Computed values

| crystal | space group | system | functional | remark | result | expt. |
|---|---|---|---|---|---|---|
| ZrTiMoN3 | I4mm | - | MACE-MPA-0 (machine-learned potential) | - | C44 71.09 GPa; Poisson's ratio (Voigt–Reuss–Hill average) 0.321; polycrystalline longitudinal elastic wave velocity vl 7.408 km s⁻¹; transverse sound velocity vt of the polycrystalline aggregate 3.807 km s⁻¹; ΘD (elastic) 572.2 K | - |
| Li3CdIr4Rh4Al4 | P-43m | - | DFT (r2SCAN) | - | density 11.06 g/cc; mean NN distance 2.553 angstrom; lattice parameter a 5.975 angstrom; average distance from the Li site to its 8 nearest neighbors 2.565 angstrom | - |
| Ni2MnTaO6 | R3 | - | PBEsol+DMFT | - | largest long-lived d-shell local moment in the paramagnetic state 3.864 Bohr magnetons; highest instantaneous on-site magnetic moment of the d electrons 3.936 Bohr magnetons | - |
| C5H6N2O4 | P-1 | pressurized to 1.5 GPa | r2SCAN+D3(BJ) | - | volume 8.5 A^3/atom | C5H6N2O4 (P-1) at ambient pressure: volume 9.88 Å³/atom (293 K, diffraction) |
| W4AuGeC2 | P-6m2 | - | hybrid DFT (HSE06) | - | C33 366.8 GPa; C44 94.61 GPa; Poisson's ratio (Voigt–Reuss–Hill average) 0.342; polycrystalline longitudinal elastic wave velocity vl 4.938 km s⁻¹; transverse sound velocity vt of the polycrystalline aggregate 2.423 km s⁻¹; ΘD (elastic) 340.2 K | - |
| CeTi2B2 | I4/mmm | - | revTPSS | doubtful: it includes the strain energy of another functional's geometry | formation energy -0.28 eV/atom | - |
| PbHfS3 | R3c | -1.6% biaxial strain in the (0001) plane | hybrid DFT (HSE06) | - | theoretical band gap 1.77 eV | - |
| WTaMoRu5 | Cm | - | DFT (LDA) | - | DOS near EF (about ±0.2 eV) 0.895 states/eV per atom | - |
| MnNi6Ga | P4/mmm | - | LAK | doubtful | volume 11.8 A^3/atom | - |
| zirconium triselenide (ZrSe3) | - | sheet, under an in-plane biaxial strain of +1.2% | DFT (r2SCAN) | - | mean NN distance 2.544 angstrom; thickness between the outermost atoms 6.161 angstrom; minimum first-shell distance around Zr 2.744 angstrom; first-shell Zr bond distance (max.) 2.934 angstrom | - |
| CdI2-type silicon(IV) sulfide | P-3m1 | - | B1WC | - | theoretical band gap 2.29 eV | - |
| TaZr4W5 | P4/mmm | - | PET-MAD-S 1.6 (machine-learned potential) | - | G_VRH 28.84 GPa; Young's modulus (Voigt–Reuss–Hill average) 80.85 GPa; C11 166.9 GPa; C12 148.6 GPa; C13 98.90 GPa; C33 208.6 GPa | - |
| Pt8Cu3AgGa4 | Immm | - | DFT (r2SCAN) | - | volume 14.3 A^3/atom | - |
| Mg3Al2O6 | R3m | - | DFT (r2SCAN) | - | G_VRH 59.79 GPa; Young's modulus (Voigt–Reuss–Hill average) 160.3 GPa; C11 254.2 GPa; C12 155.9 GPa; C13 98.91 GPa | - |
| HfV3Pb2C2 | P3m1 | - | DFT (PBEsol) | - | DOS near EF (about ±0.2 eV) 0.619 states/eV per atom | - |
| Pt12Ag3Sn | P4/mmm | - | MACE-MPA-0 (machine-learned potential) | - | bulk modulus K 184 GPa | - |
| LaOs4As12 | Im-3 | pressurized to 6 GPa | DFT (r2SCAN) | - | volume 17.9 A^3/atom | - |
| C6H7NSe3 | P2_1/m | - | DFT (LDA) | doubtful | hole effective mass mh* harmonically averaged over directions 1.247 m_e | - |
| Ge3O4 | Pbam | shear strain of +3.38% between the [100] and [010] directions | hybrid DFT (HSE06) | - | theoretical band gap 2.25 eV | - |
| LuIn2 | P6/mmm | - | DFT (PBEsol) | doubtful | DOS near EF (about ±0.4 eV) 0.392 states/eV per atom | - |
| Hg3Zn3Se4Te2 | P3m1 | +2% (0001) biaxial strain | PET-MAD-S 1.6 (machine-learned potential) | - | volume 28.7 A^3/atom | - |
| AuGa2PSe2 | I-4m2 | same cell size and shape as AgGa2PSe2 | MS2 | - | theoretical band gap 0.00 eV | - |
| Li2MgCl2Br2 | Cmmm | - | DFT (LDA) | - | formation energy -1.93 eV/atom | - |
| Hf5ZrSe8 | P1 | +0.5% uniaxial strain along [001] | DFT (r2SCAN) | - | DOS near EF (about ±0.4 eV) 0.450 states/eV per atom; strain energy Es 0.205 meV per atom; tension-positive uniaxial stress 0.546 GPa | - |